formula & space group & system & method & result & lab value \\
\hline
tetragonal NbTaC2 & P4/mmm, tetragonal & - & DFT (PBE) & density of electronic states g(E) within roughly 0.2 eV on either side of the Fermi level 0.337 states/eV per atom; average electron speed at the Fermi level 8.670 10⁵ m/s & - \\
rhombohedral BaCO3 (barium carbonate) & R3m, rhombohedral & (11-20) slab, 10.8 Å film & PET-MAD-S 1.6 (machine-learned potential) & surface formation energy 0.55 J/m² & - \\
hcp iridium & P6_3/mmc, hexagonal & neutral interstitial iridium (Ir_i), 36-atom cell, from the pure elements & MACE-MPA-0 (machine-learned potential) & formation enthalpy 8.68 eV & - \\
orthorhombic BiSeI (bismuth selenide iodide) & Pnma, orthorhombic & neutral interstitial selenium (Se_i), 24-atom cell, from the pure elements & r2SCAN+D3(BJ) & formation enthalpy 1.45 eV & - \\
(11-20)-oriented trigonal PbSi5 surface & P3m1, trigonal & 8.0 Å film & DFT (PBEsol) & average nearest-neighbour interatomic distance 2.384 Å; slab thickness between the outermost nuclei 7.399 Å; minimum distance between any two atoms 2.301 Å & - \\
Al2PN & - & sheet & DFT-LDA & electron affinity 3.83 eV & - \\
In2PAs & P213 & (001) surface, 11.1 Å film & TPSS & electron affinity 4.29 eV & - \\
trigonal MoSSe & P-3m1, trigonal & two-dimensional crystal, 4 layers & HSE06@PBE & calculated VBM–CBM gap 1.19 eV & MoSSe (P3m1): optical gap 1.78 eV (film, 1 layer, 0 K, photoluminescence of the neutral exciton) \\